## trigonal TiW$_2$O$_8$ in P$\bar{3}$m1, #164
PET-OMat-S+D3(BJ) (machine-learned potential) results
volume per atom: 16.0 Å3/atom

## Mg3HgS4 in P-43m, at 4 GPa
r2SCAN+D4 results
volume per atom: 21.8 Å3/atom

## orthorhombic AgGaSTe in I2$_1$2$_1$2$_1$, #24
MS-PBEl results
volume per atom: 26.3 Å3/atom

## rhombohedral Sc$_2$PbTiO$_6$ in R3, #146, (0001)-plane biaxial strain: +3.6%
DFT-PBEsol results
volume per atom: 12.8 Å3/atom

## orthorhombic La$_2$ZnCd in Pmm2, #25
DFT-HSE06 results
volume per atom: 29.0 Å3/atom

## CsAg2RhF6 in R-3, -0.8% uniaxial strain along [11-20]
PET-OMat-S (machine-learned potential) results
volume per atom: 18.5 Å3/atom

## orthorhombic MoS$_3$ in Imma, #74, (001)-plane biaxial strain: +2%
DFT-PBEsol results
volume per atom: 18.8 Å3/atom

## orthorhombic In$_2$GaAlP$_4$ in Pmm2, #25
DFT-PBEsol results
volume per atom: 22.7 Å3/atom

## hexagonal Sc$_2$N in P6$_3$mc, #186
HSE12 results
volume per atom: 15.9 Å3/atom

## trigonal In$_8$P$_4$As$_3$Sb in P3m1, #156
r2SCAN+rVV10 results
volume per atom: 27.6 Å3/atom

## Hf2Ti3N4 in P-3m1
OFR2 results
volume per atom: 11.3 Å3/atom

## cubic Li$_2$PtSb in F$\bar{4}$3m, #216
WC results
volume per atom: 15.7 Å3/atom

## Pb3O4 in Pbam
DFT (LDA) results
volume per atom: 15.7 Å3/atom
experiment: Pb3O4 (P42/mbc): volume = 18.20 Å³/atom (293 K, diffraction)

## Sc3N2 in R-3m
HISS results
volume per atom: 14.1 Å3/atom

## orthorhombic ScAsO$_4$ in Cmmm, #65
MACE-MPA-0 (machine-learned potential) results
volume per atom: 11.0 Å3/atom

## rhombohedral Ca$_2$NH in R3m, #160
DFT-PBEsol results
volume per atom: 15.9 Å3/atom
experiment: Ca2NH (Fd-3m): volume = 16.28 Å³/atom (293 K, diffraction)